Calculated properties

2H-MoTe2 (space group P63/mmc, No. 194) by PBEsol on HSE06 bands with spin–orbit coupling (remark: doubtful) => mean mobility of electrons over crystal directions at 300 K 148.5 cm²/(V s)
B20 NiSi (space group P213, No. 198), -2.4% uniaxial deformation along [001] by GGA-PBEsol => mean atomic volume 11 Å³/atom [experiment: unstrained NiSi (Pnma): volume 12.10 Å³/atom (diffraction)]
Cu2NiCa (space group R3m, No. 160) by SCAN => mean density of states in a window of roughly ±0.2 eV centred on E_F 0.432 states/eV per atom, average electron speed at the Fermi level 5.822 10⁵ m/s
Pb3V2NbMg6 (space group C2/m, No. 12) by optB86b-vdW => magnetic moment 0.4 μB per atom
CaCd2Zn2Te5 (space group R3m) by RS-DDH => computed bandgap 1.6 eV
BiSbAs2 (space group R3m, No. 160) by optPBE-vdW (remark: without LO-TO splitting) => highest-frequency Γ mode without LO–TO splitting 206 1/cm
AgZnPd4Pt4 (space group C2/m, No. 12) by PET-MAD-S 1.6 (machine-learned potential) => heat of formation -0.1 eV/atom
GdLi3As2 (space group P-3m1, No. 164) by WC => magnetic moment 1.2 μB per atom
La2FeCoO6 (space group R-3) by GGA-PBEsol => wavenumber of the lowest-lying optical phonon at the Brillouin zone centre (negative if imaginary) 55.34 1/cm
AlTi4C2S (space group P-6m2, No. 187) by HSE12s (remark: without LO-TO splitting) => highest-frequency Γ mode without LO–TO splitting 661 1/cm
D019 Ir3W by DFT-LDA => mean density of states in a window of roughly ±0.2 eV centred on E_F 0.506 states/eV per atom
Li2BeSiTe4 (space group I-4) by PET-OMat-S (machine-learned potential) (remark: without LO-TO splitting) => highest-frequency Γ mode without LO–TO splitting 439 1/cm